According to MS-B86bl, NiAu (R-3m) has a net magnetization of 0.40 μB per atom.
In experiments on Ar (Fm-3m), the electron mass is 0.45 m_e (solid, from Wannier series of methyl iodide impurity, impurity absorption spectra). According to LDA, face-centered cubic Ar has a conduction-band effective mass of 0.50 m₀.
According to r2SCAN+rVV10, Ir$_{3}$Si (I4/mcm) (+3% biaxial strain in the (001) plane) has a N(E) within ~0.2 eV of E$_{F}$ of 0.707 states/eV per atom.
According to PET-OMat-S (machine-learned potential), Ga$_{8}$N$_{4}$P$_{2}$SbAs (Cm) has a cell volume per atom of 17.2 Å^3/atom.
According to SevenNet-0 (machine-learned potential), anti-ReO3 Cu$_{3}$N (+5.4% shear strain between [001] and [110]) has an E(ε) − E(0) of 2.333 meV per atom and a shear stress component of 1.000 GPa.
At the r2SCAN level, ScAlN2 (C2/m) shows a direction-averaged hole mass m$_{h}$ (harmonic mean) of 0.434 m₀.
At the LDA level, Ba$_{2}$NiO$_{3}$F (P4/nmm) shows a net magnetization of 0.11 μB per atom.
According to PBEsol, Pd$_{5}$Ni$_{2}$Sb (I4/mmm) has a density of 11.29 g/cc, a mean nearest-neighbour distance of 2.621 angstrom, a lattice parameter along the a axis of 3.973 angstrom, a c-axis lattice parameter of 14.38 angstrom and a ⟨d⟩ from the Ni site to its 12 NNs of 2.651 angstrom.
Measurements on LaZrNO2 (Pnma) find a band gap of 2.8 eV. According to TPSS, LaZrNO$_{2}$ (I2$_{1}$2$_{1}$2$_{1}$) has a calculated minimum direct band gap of 2.590 eV.
According to PET-MAD-S 1.6 (machine-learned potential), MgCd$_{3}$Zn$_{2}$S$_{6}$ (P3m1) (-3% biaxial strain in the (11-20) plane) has a cell volume per atom of 22.4 Å^3/atom.
At the PBEsol level, Li$_{2}$Pb$_{2}$Se$_{3}$ (C2/m) (on the lattice of Li2Sn2Se3) shows a Voigt–Reuss–Hill shear modulus of 16.09 GPa, a modulus of elasticity (Hill average) of 41.22 GPa, a Voigt-Reuss-Hill Poisson ratio ν$_{VRH}$ of 0.281, an isotropic aggregate V$_{P}$ of 2.799 km s⁻¹, a transverse acoustic velocity v$_{T}$ in polycrystalline form of 1.545 km s⁻¹ and a Θ$_{D}$ (elastic) of 179.2 K.
At the PET-OMat-S (machine-learned potential) level, CuCrCl3Br (P1) (remark: not the ground state) shows a cell volume per atom of 28.7 Å^3/atom.
According to optB88-vdW, BiO$_{2}$ (I4$_{1}$/amd) has a N(E) within ~0.4 eV of E$_{F}$ of 0.326 states/eV per atom and a relative energy (rutile phase = 0) of 59.13 meV per atom.
According to r2SCAN, LiYbAu$_{2}$P$_{2}$ (P$\bar{3}$m1) (on the lattice of LiYbCu2P2) has a mean nearest-neighbour distance of 2.453 angstrom and a ⟨d⟩ from the Au site to its 7 NNs of 2.522 angstrom.
According to PBEsol, KNbS3 (Amm2) (-3.6% uniaxial strain along [001]) has a uniaxial stress σ (positive in tension) of -1.228 GPa.
At the GW (G0W0@r2SCAN) level, NaNCO (R3m) shows a calculated minimum direct band gap of 8.142 eV.